DFT results

Task: estimate the HSE06 hybrid DFT result for Mn1 Rh1 (Pm3̄m, #221) (biaxially strained by +2.4% in the (110) plane).
Answer: calculated band gap 0.0 eV

Q: What does PET-OMAD-S (machine-learned potential) give for AgGaSTe (I212121)?
A: The volume is 25 Å³/atom.

Q: What does LC-ωPBE give for Mg2Si (Fm-3m) (+2% biaxial strain in the (001) plane, other dimensions held)?
A: The calculated smallest direct gap is 6.561 eV.
Experimentally, unstrained Mg2Si (Fm-3m) has a smallest direct gap of 2.17 eV (roughly, at 77 K, by reflectivity).

Q: What does MACE-MPA-0 (machine-learned potential) give for La2 Li1 Nb1 O6 (R3, #146)?
A: The lowest optical phonon at the zone centre (negative if imaginary) is 92.27 cm⁻¹.

Q: What does r2SCAN meta-GGA give for tantalum monoxide (R3̄m, #166) (at 16 gigapascals) (remark: without LO-TO splitting)?
A: The highest zone-center phonon is 426 cm-1.

Task: estimate the HSE06 hybrid DFT result for Sr2Ag3Al (Cm).
Answer: formation energy -0.2 eV/atom

Task: estimate the vdW-DF2 result for Ag1 Au5 In1 (Cm, #8).
Answer: density of states within about 0.4 eV of the Fermi level 0.321 states/eV per atom

Task: estimate the r2SCAN meta-GGA result for iron disilicide (P4₂/mnm, #136).
Answer: lowest optical phonon at the zone centre (negative if imaginary) 148.1 cm⁻¹